formula; symmetry; case; experimental value; method; average volume per atom [Å³/atom]
cesium hexafluorobromate; R-3m; -; CsBrF6 (R-3): volume = 17.48 Å³/atom (diffraction); PBEsol+D3(BJ); 18
Al3P2As; P3m1; at 3 GPa; -; LDA; 20